Computed values

When famatinite-type Cu3SbSe4 is calculated with r²SCAN, the C33 is 85.2 GPa and the C66 is 31.4 GPa.

We ran revTPSS on A15 V3Ge and found that its C33 is 281 GPa, its C44 is 57.5 GPa and its C66 is 57.5 GPa. In the lab, it shows a C44 of 69.55 GPa (A15, single crystal, 298 K).

We ran PBE+D3 on yttrium gallium garnet (Y3Ga5O12) (space group Ia-3d) and found that its C33 is 263 GPa, its C44 is 86.4 GPa and its C66 is 86.4 GPa. Measurements on it find a C44 of 95.5 GPa (garnet).

When tetraberyllium boride (Be4B) (space group P4/nmm) is calculated with r²SCAN, the C33 is 326 GPa, the C44 is 182 GPa and the C66 is 117 GPa.

When hexagonal titanium diboride is calculated with BLYP, the C33 is 414 GPa, the C44 is 222 GPa and the C66 is 268 GPa. As measured, it has a C33 of 440 GPa (hexagonal, single crystal, 298 K), a C44 of 262.6 GPa (single crystal, 300 K) and a C66 of 299 GPa (single crystal, 300 K, rectangular parallelepiped resonance).

When hexagonal tantalum diboride is calculated with r2SCAN+rVV10, the C33 is 463 GPa, the C44 is 226 GPa and the C66 is 242 GPa.

We ran DFT-LDA on FeAl2O4 (space group Fd-3m) and found that its C33 is 296 GPa, its C44 is 104 GPa and its C66 is 104 GPa. When it is measured, the C44 is 133.5 GPa (hercynite, spinel, single crystal, 298 K).

When eitelite Na2Mg(CO3)2 is calculated with GGA-PBEsol, the C33 is 95.6 GPa, the C44 is 21.8 GPa and the C66 is 63.6 GPa.

We ran optB88-vdW on alpha-ferric oxide and found that its C33 is 268 GPa, its C44 is 67.3 GPa and its C66 is 76.8 GPa. In experiments on it, the C33 is 299.2 GPa (single crystal, 298 K, ultrasonic), the C44 is 85.3 GPa and the C66 is 93.5 GPa (hematite, single crystal).

When LiAlSi2O6 (space group C2/c) is calculated with r2SCAN+D3, the C33 is 292 GPa, the C44 is 105 GPa and the C66 is 87.4 GPa.

When spinel zinc ferrite is calculated with PBE+D3, the C33 is 210 GPa, the C44 is 75.7 GPa and the C66 is 75.7 GPa. In experiments on it, the C44 is 75.9 GPa (single crystal, 0 K, ultrasound velocity).

When mercury telluride (HgTe) (space group F-43m) is calculated with vdW-DF-cx, the C33 is 49.1 GPa, the C44 is 18.4 GPa and the C66 is 18.4 GPa. Experiment gives HgTe (F-43m) a C44 of 21.1 GPa (zinc blende, 300 K).

When chromium(III) oxychloride (CrOCl) (space group Pmmn) is calculated with HSE06+D3, the C33 is 32.9 GPa, the C44 is 14.5 GPa and the C66 is 65.6 GPa.

When NaCl-type rubidium bromide is calculated with r2SCAN0, the C33 is 34.8 GPa, the C44 is 4.1 GPa and the C66 is 4.1 GPa. As measured, it has a C44 of 3.76 GPa (300 K).

When zincochromite (zinc chromite) is calculated with r2SCAN+D3, the C33 is 282 GPa, the C44 is 89.5 GPa and the C66 is 89.5 GPa.

We ran optB86b-vdW on alpha-thallium and found that its C33 is 55.5 GPa, its C44 is 8.3 GPa and its C66 is 4.3 GPa. When it is measured, the C33 is 54.9 GPa (hexagonal, single crystal, 298 K), the C44 is 7.2 GPa (α-Tl, hcp) and the C66 is 2.7 GPa (hcp, 300 K).

We ran vdW-DF3-opt2 on monazite neodymium phosphate and found that its C33 is 206 GPa, its C44 is 56.4 GPa and its C66 is 52.5 GPa.

We ran rev-vdW-DF2 on C15 NbCr2 (space group Fd-3m) and found that its C33 is 304 GPa, its C44 is 64.7 GPa and its C66 is 64.7 GPa.

When chalcopyrite silver gallium selenide is calculated with DFT-LDA, the C33 is 79.1 GPa, the C44 is 25.9 GPa and the C66 is 31.9 GPa. In the lab, it shows a C33 of 70.7 GPa (inelastic neutron scattering), a C44 of 21.2 GPa (inelastic neutron scattering) and a C66 of 24.7 GPa (inelastic neutron scattering).

We ran vdW-DF2 on alpha-quartz-type gallium arsenate and found that its C33 is 87.2 GPa, its C44 is 25.4 GPa and its C66 is 16.5 GPa. In the lab, GaAsO4 (P3121) shows a C33 of 103.5 GPa (single crystal, Brillouin spectroscopy), a C44 of 30.7 GPa (single crystal, Brillouin spectroscopy) and a C66 of 19.2 GPa (experiment quoted from Cambon et al.).

We ran BLYP on marcasite-type iron diselenide (space group Pnnm) and found that its C33 is 195 GPa, its C44 is 62.9 GPa and its C66 is 87.2 GPa.

We ran HSE06+D3 on NdB6 (space group Pm-3m) and found that its C33 is 514 GPa, its C44 is 74.7 GPa and its C66 is 74.7 GPa. Measurements on it find a C44 of 59 GPa (single crystal, 200 K, ultrasonic).

When body-centered cubic barium is calculated with optB86b-vdW, the C33 is 12.9 GPa, the C44 is 11.1 GPa and the C66 is 11.1 GPa. Experiment gives it a C44 of 9.5 GPa (single crystal).

We ran HSE06+D3 on LiCaAlF6 (space group P-31c) and found that its C33 is 115 GPa, its C44 is 54.5 GPa and its C66 is 40.1 GPa.